First-principles data

Task: estimate the MACE-MPA-0 (machine-learned potential) result for SrCaZn2Si2 (space group P-3m1).
Answer: volume per atom 22.6 Å^3/atom

Task: estimate the MACE-MPA-0 (machine-learned potential) result for Mo3Ir (space group Pm-3n) (at 7.5 GPa).
Answer: volume per atom 14.9 Å^3/atom

Task: estimate the HSE result for HgZn2SeTe2 (space group Imm2) (+1% uniaxial strain along [010]).
Answer: volume per atom 29.1 Å^3/atom

Task: estimate the r²SCAN result for β1-Ni3Si (+2% uniaxial strain along [110]).
Answer: volume per atom 10.5 Å^3/atom

Q: What does MS-PBEl give for MnP-type NiSi?
A: The volume per atom is 11.8 Å^3/atom.
In experiments on NiSi (Pnma), the volume is 12.15 Å³/atom (diffraction).

Q: What does GGA-PBEsol give for Nb2VRh (space group P4/mmm)?
A: The volume per atom is 15.4 Å^3/atom.

Q: What does LDA give for TaMoW2 (space group Fm-3m)?
A: The volume per atom is 15.6 Å^3/atom.

Q: What does GGA-PBEsol give for Li4Ge4AsP3 (space group R3m)?
A: The volume per atom is 18.4 Å^3/atom.